Calculations on Ba₄Sn₂SeS₇ [P1, #1] with DFT-r2SCAN yield a V/N of 31 A^3/atom. Calculations on carborundum (SiC) [P4₂/mnm, #136] ((001) in-plane biaxial strain of -1.6%) with SCAN yield a V/N of 10 A^3/atom. Experiment gives unstrained SiC (R3m) a volume of 10.33 Å³/atom (diffraction). With PET-OMat-S (machine-learned potential), we obtain for Y2ZrRh3 [P-3m1] a C44 of 35.24 GPa, a ν (Hill average) of 0.366, a longitudinal acoustic velocity (polycrystalline average) of 4.521 km s⁻¹, an aggregate shear-wave velocity VS of 2.078 km s⁻¹ and a θD^el of 259.4 K. With DFT-PBEsol, we obtain for Al₃NAs₂ [I-4m2, #119] (+4.5% (001) biaxial strain, out-of-plane dimension fixed) an energy relative to the unstrained structure of 47.41 meV atom⁻¹ and a ⟨σ∥⟩ (tension positive) of 8.712 GPa. Calculations on ordered GeS₀.₄Te₀.₆ [Cm, #8] with DFT (LDA) yield a G_VRH of 30.11 GPa, an isotropic Young's modulus in the Voigt–Reuss–Hill (VRH) scheme of 74.59 GPa, a ν (Hill average) of 0.239, a longitudinal acoustic velocity (polycrystalline average) of 3.888 km s⁻¹ and an aggregate shear-wave velocity VS of 2.278 km s⁻¹. With AM05, we obtain for RuPt [P4/mmm, #123] (with the lattice vectors of FePt) an average DOS within approximately ±0.2 eV of the Fermi level of 1.224 states/eV per atom and an average electron speed at the Fermi level of 5.334 10⁵ m/s. With PBEsol+SOC, we obtain for HfRh₂Fe [P4/mmm, #123] (remark: not the ground state) an average DOS within approximately ±0.2 eV of the Fermi level of 1.048 states/eV per atom, a largest single-site spin moment (m_max) of 2.969 μB and a largest magnitude of the atomic orbital moment μL of 0.100 μB. Calculations on CsNaS [R-3m] with SCAN (remark: doubtful: it includes the strain energy of another functional's geometry) yield an E_f of -1.2 eV atom⁻¹. Calculations on SnSi5 [P3m1] with GFN1-xTB (tight binding) yield a C44 of 30.71 GPa, a ν (Hill average) of 0.291, a Vickers hardness predicted by an empirical model of 5.553 GPa, a longitudinal acoustic velocity (polycrystalline average) of 6.377 km s⁻¹, an aggregate shear-wave velocity VS of 3.465 km s⁻¹ and a θD^el of 402.3 K. Calculations on FeIr₃ [P4/mmm, #123] ((001) in-plane biaxial strain of +1.5%) with DFT-r2SCAN yield a V/N of 14 A^3/atom. With DFT-PBEsol, we obtain for TaNbCo4Al6 [I4/mmm] (-1% biaxial strain in the (100) plane) a softest optical mode frequency at q = 0 (negative if unstable) of 121.1 1/cm. Calculations on Cu₂Al [P4/nmm, #129] with AM05 yield a V/N of 13 A^3/atom. Calculations on TiWS₂Te₂ [P-6m2, #187] with DFT (LDA) yield a net magnetization of 0.0 μB per atom. Calculations on In₃Cr₂NiO₆ [C2/m, #12] with r2SCAN+rVV10 (remark: not the ground state) yield a V/N of 12 A^3/atom. Calculations on CaF2-type nickel disilicide with DFT (LDA) yield an average DOS within approximately ±0.2 eV of the Fermi level of 0.295 states/eV per atom and an average electron speed at the Fermi level of 6.732 10⁵ m/s. With DFT-HSE06, we obtain for Ca₂Ir₂AlSi [P4mm, #99] a calculated E_gap of 0.0 eV. Calculations on La4SnGe3 [Cm] (-1% biaxial strain in the (010) plane) with DFT-PBEsol (remark: without LO-TO splitting) yield a highest optical phonon frequency at Γ of 176 1/cm. With DFT-r2SCAN, we obtain for RuRh₂Al₃ [P4/mmm, #123] (with the lattice vectors of RuCo₂Al₃) an out-of-plane (c-axis) ρλ product of 18.51 10⁻¹⁶ Ω m². Calculations on ScSbF6 [C2/m] with DFT-r2SCAN yield a calculated E_gap of 4.6 eV. With optB88-vdW, we obtain for cinnabar mercury(II) telluride (under +1.2% shear between [11-20] and [0001]) (remark: without LO-TO splitting) a highest optical phonon frequency at Γ of 157 1/cm. Experiment gives HgTe (zinc blende, F-43m) a highest zone-centre phonon of 116 cm⁻¹ (film, 1.5 K, resonant Raman scattering). Calculations on Zr₂CuPdAl₂ [C2/m, #12] with AM05 (remark: doubtful: it includes the strain energy of another functional's geometry) yield an excess enthalpy over a mechanical mixture of Imma ZrCuAl and Imma ZrPdAl of 2.159 meV atom⁻¹. With HISS, we obtain for In₂Ga₂STe₃ [P3m1, #156] ((0001) in-plane biaxial strain of +1.5%) a calculated smallest valence-to-conduction band gap at the same k-point of 1.008 eV. With PBEsol+SOC, we obtain for Sc₃CoNiPt [I4/mmm, #139] a net magnetization of 0.1 μB per atom. Calculations on CsLiZrF6 [P312] with DFT-PBEsol yield a calculated smallest valence-to-conduction band gap at the same k-point of 7.040 eV. With DSH, we obtain for B3 aluminium arsenide (under +2.4% shear between [001] and [110]) a calculated smallest valence-to-conduction band gap at the same k-point of 2.871 eV. Measurements on unstrained AlAs (zincblende, F-43m) find a smallest direct gap of 3.02 eV (300 K). Calculations on LaCo₂B₂ [Fddd, #70] (with the lattice vectors of YCo₂B₂) with DFT-HSE06 yield an average DOS within approximately ±0.2 eV of the Fermi level of 0.321 states/eV per atom. With DFT-PBEsol, we obtain for CaMg₂Ga₂N₄ [Cm, #8] an ε(0) of 18. Calculations on TiAlO₃ [R-3, #148] with DFT-PBEsol yield an average DOS within approximately ±0.2 eV of the Fermi level of 0.388 states/eV per atom, a DOS spin polarization near EF of 97.41 % and a largest single-site spin moment (m_max) of 0.696 μB. With PET-OMat-S (machine-learned potential), we obtain for Zr₃Ir₆FeCo₂ [C2/m, #12] (remark: not the ground state) a G_VRH of 115.9 GPa, an isotropic Young's modulus in the Voigt–Reuss–Hill (VRH) scheme of 297.2 GPa, a highest zone-center phonon frequency of the computed cell of 243.0 1/cm, an excess enthalpy over a mechanical mixture of P4/mmm ZrIr₂Co and P4/mmm ZrIr₂Fe of 1.581 meV atom⁻¹, a ν (Hill average) of 0.282 and a longitudinal acoustic velocity (polycrystalline average) of 5.072 km s⁻¹. With DFT-PBEsol, we obtain for MgGa₂HfO₆ [R3, #146] a V/N of 11 A^3/atom. With r2SCAN+SOC, we obtain for BaPdHgGa [R3m] an E_f of -0.6 eV atom⁻¹. Calculations on Ti₂ZrC [C2/m, #12] with optB88-vdW (remark: doubtful) yield an average electron speed at the Fermi level of 2.242 10⁵ m/s.